| Formula | Space group | Case | Method | Result | measured |
|---|---|---|---|---|---|
| ordered BeTe0.5Se0.5 | I-42d | - | G0W0 with spin-orbit coupling | theoretical electronic band gap 3.42 eV | - |
| ZnGeN2 | C222 | - | HSE06 | theoretical minimum direct energy gap 2.87 eV; theoretical SOC-corrected band gap 2.87 eV; mass density 6.09 g/cm3; energy above the lowest-energy combination of other phases 25 meV atom⁻¹ | ZnGeN2 (Pna21): band gap 3.4 eV (vapor-liquid-solid grown, photoluminescence); ZnGeN2 (beta-NaFeO2-type orthorhombic, Pna21): band gap 3.4 eV (powder, UV-vis diffuse reflectance) |
| Ta | P2/m | - | r2SCAN | weighted surface energy of the Wulff shape 2.63 J/m^2; fractional area of the dominant set of symmetry-equivalent faces on the Wulff polyhedron 21 %; ECS flatness 1.03; elongation of the equilibrium crystal habit 1; degree of sphericity of the equilibrium crystal habit 0.95; energy of formation for a particle 5 nanometres in size 0.414 eV per atom | Ta (bcc, Im-3m): mean surface energy 2.9 J/m² (value for 0 K) |
| TlIn3Ga4N8 | P-4 | - | r2SCAN | elastic shear modulus 76 GPa; Young's modulus E 197 GPa | - |
| CeSi | Pnma | - | r2SCAN | cell volume per atom 24.4 A^3/atom | volume 24.42 Å³/atom (diffraction) |
| Rb2GaTaSe3S2 | C2 | - | r2SCAN+rVV10 | magnetic moment per atom 0.00 μB per atom | - |
| (1 2 0) Cs2Ga(NH2)F4 surface | P2_1 | - | r2SCAN | surface formation energy 0.19 J/m^2 | - |
| Zr2CuBi3 | P-4m2 | - | r2SCAN+rVV10 | mass density 10.24 g/cm3; energy above the lowest-energy combination of other phases 98 meV atom⁻¹; cohesive energy 4.22 eV per atom; Fermi-level density of states 0.57 per eV per atom | - |
| La10C2O3N5 | C2/m | - | r2SCAN+rVV10 | magnetic moment per atom 0.00 μB per atom | - |
| Hf11Sn2N10 | P-6m2 | - | r2SCAN | elastic shear modulus 137 GPa; Young's modulus E 338 GPa | - |
| Sc2Ti4N5 | C2/m | - | r2SCAN | E_form -1.89 eV per atom | - |
| La3Bi5O12 | I-43m | - | r2SCAN | E_form -2.25 eV per atom | - |
| BaBeO2 | Fmmm | - | HSE06 | theoretical minimum direct energy gap 5.07 eV; theoretical SOC-corrected band gap 4.52 eV | - |
| LuIn3O6 | R32 | - | r2SCAN | cell volume per atom 13.0 A^3/atom | - |
| Gd3Al4SiO11N | F222 | - | HSE06 | theoretical electronic band gap 3.85 eV | - |
| ordered SnTe0.5Se0.5 | P2_1/c | - | HSE06 | theoretical electronic band gap 0.78 eV | - |
| CuGeAsS | R3m | - | r2SCAN | elastic shear modulus 40 GPa; Young's modulus E 102 GPa | - |
| Cu4Te2SI | I-42m | - | r2SCAN | bulk modulus B0 61 GPa | - |
| ilmenite-type MgSiO3 | - | Cl interstitial | the study of a defect (r2SCAN, against HSE06's band edges) | defect formation energy at mid-gap under the most favorable growth conditions 9.48 eV; mid-gap formation enthalpy ΔHf of the Cl interstitial (Δμ_Cl = 0 relative to the element) 8.28 eV | - |
| (1 1 0) LuCuThS4 surface | P4_122 | - | r2SCAN | ionization potential 4.80 eV | - |
| BeGa2SiAs4 | I-4 | - | HSE06 | theoretical minimum direct energy gap 1.83 eV; theoretical SOC-corrected band gap 1.58 eV | - |
| TlGaO2(OH)F·H2O | Cmc2_1 | - | HSE06+D3 | theoretical minimum direct energy gap 2.42 eV; theoretical SOC-corrected band gap 2.28 eV; mass density 6.00 g/cm3; energy above the lowest-energy combination of other phases 129 meV atom⁻¹ | - |
| BiSc6Se4 | Cmcm | neutral Se vacancy | r2SCAN | vacancy-induced Δμ_tot 1.89 μB | - |
| Nb4MoS4 | I4/m | - | r2SCAN | cell volume per atom 16.9 A^3/atom | - |